First-principles data

Experiment gives unstrained ZrO2 (Pca21) a volume of 11.28 Å³/atom (diffraction). rigid-ion Morse (force field) gives ZrO2 (space group Pca21) (+1% biaxial strain in the (010) plane) a volume per atom of 11.6 Å³ per atom. MACE-MPA-0 (machine-learned potential) gives AgPdYGe2 (space group I-4m2) a volume per atom of 19.1 Å³ per atom. vdW-DF3-opt1 predicts that Ni2BaP2 (space group I4/mmm) ((001) biaxial strain, ε = +1.2%) has a volume per atom of 18.1 Å³ per atom. DFT (PBEsol) gives AuK5Sb2 (space group R-3m) a volume per atom of 35.9 Å³ per atom. DFT (PBEsol) gives Sn2CdPb2S5 (space group R-3m) a volume per atom of 23.7 Å³ per atom. DFT-LDA predicts that AgAl4 (space group I4/mmm) has a volume per atom of 15.7 Å³ per atom. MACE-MPA-0+D3(BJ) (machine-learned potential) gives ordered NaAlS1.5Se0.5 (space group C2) a volume per atom of 22.5 Å³ per atom. DFT (PBEsol) predicts that Ga5AgTa2 (space group P4/mmm) has a volume per atom of 16.0 Å³ per atom.